First-principles data

Ba3Sr2Al9 (R3m) by PBE+D3 (remark: doubtful: it includes the strain energy of another functional's geometry) => mixing enthalpy with respect to R-3m Sr5Al9 and R-3m Ba5Al9 9.228 meV atom⁻¹
Heusler LiAg2Sn by PBEsol => V/N 18 Å³ per atom [experiment: volume = 17.90 Å³/atom (293 K, diffraction)]